Simulation summary

Within rev-vdW-DF2, ordered In0.25Ga0.75Se in Cm is found to have a volume of 26.2 Å³/atom.
The (001) surface of MoOSe in P213 (5.6 Å film) was studied in DFT-PBE (remark: doubtful: the cells may differ in a second way, such as a distortion that only some of them made, so their differences needn't come from the stated change), where its work function equals 4.87 eV.
Within DFT-PBE, the (010) surface of Ga2GeSiO7 in Cm (12.4 Å film) is found to have an ionization potential of 7.47 eV.
Within optB86b-vdW, Pt3Co2Ru2Ge2Si2 in P3m1 is found to have a calculated band gap of 0.00 eV.
The (10-10) surface of wurtzite BP in P63mc (11.0 Å film) was studied in DFT-PBE, where its calculated smallest direct gap equals 1.596 eV. In the lab, BP (F-43m) shows a smallest direct gap of 4.25 eV (film, photo- and electroreflectance).
Within PET-OMat-S (machine-learned potential), a neutral La vacancy (5-fold site) in La5Sb3 in P63/mcm (32-atom cell, La-rich) is found to have a formation energy of 1.98 eV.
A P substitutional on S (next to 3 Sb) in SbNbS4 in P-6m2 (1 in 16) was studied in rev-vdW-DF2, where its density of states within about 0.4 eV of the Fermi level equals 0.533 states/eV per atom.
A Hg substitutional on Ga (site 1 of 3) in ordered Ga1.5Al0.5O3 in R3 (1 in 12) was studied in DFT-r2SCAN, where its net spin moment of the cell equals 1 μB and its largest spin moment on one atom equals 0.180 μB.
Nb2TaCN2 in Immm was studied in vdW-DF-cx (remark: doubtful: it includes the strain energy of another functional's geometry), where its formation energy equals -1.03 eV/atom.
Within DFT-PBE, Ti4CSe in F222 is found to have a volume of 16.8 Å³/atom.
Hf12AsS20Se3 in R3 was studied in PBE+D3(BJ) (remark: doubtful), where its largest spin moment on one atom equals 0.039 μB.
Within HSE06@PBE, a nanosheet of alpha-bismuth(III) telluride (1 layer) is found to have a calculated band gap of 1.45 eV. Measurements on Bi2Te3 (R-3m) find a band gap of 0.1 eV (film, 2 layers, Scanning tunnelling spectroscopy).
Within PBE+D3(BJ), Sb substituting for Mo (site 4 of 4) in MoSSe in P3m1 (25% Sb) is found to have a lattice constant a of 3.269 Å, a lattice constant c of 25.25 Å, a mean distance from the doped site to its 6 nearest neighbours of 2.719 Å and a change in volume per atom of 5.585 %.
TiSSe in P63mc was studied in PBE+D3(BJ) (remark: doubtful), where its density of states within about 0.2 eV of the Fermi level equals 0.234 states/eV per atom.
N substituting for C in TiNbC2 in R-3m (1 in 14) was studied in MACE-MPA-0 (machine-learned potential), where its substitution energy equals -1.45 eV.
Within DFT-PBE, GaSc2InO6 in R3 (remark: doubtful) is found to have a hole mass (harmonic mean over directions) of 2.155 m_e.